Calculated properties

PBEsol with ACBN0's U's predicts that AgNi(CN)4 [Cmcm] has a site-averaged ACBN0 Hubbard correction U for the p manifold of the anion with the highest electronegativity of 1.9 eV.
r2SCAN predicts that Ti3NbIr2 [P4mm] has a magnetic moment of 0.00 Bohr magnetons per atom.
r²SCAN+rVV10 predicts that a (201)-oriented As2Te2S surface [C2/m] has a surface formation energy of 0.21 J/m2.
DD-RSH-CAM with spin-orbit coupling predicts that Y2ZrO5 [Pnma] has a calculated difference between the lowest direct and fundamental band gaps (E_dir − Eg) in DD-RSH-CAM of 0.00 eV.
r2SCAN gives Sc36Ru24Zn12C [Fmmm] (spin polarization neglected) a heat of formation of -0.56 eV per atom.
HSE06 predicts that Y4C7 [P21/c] has a calculated Eg^dir of 1.23 eV.
Experiment gives Bi2WO6 (Pca21) a volume of 13.55 Å³/atom (diffraction). r2SCAN gives russellite Bi2WO6 a volume of 13.9 Å3/atom.
r²SCAN+U gives Cu8CoMn7O16 [P-1] (remark: the magnetic order is undecided) a magnetic moment of 0.94 Bohr magnetons per atom.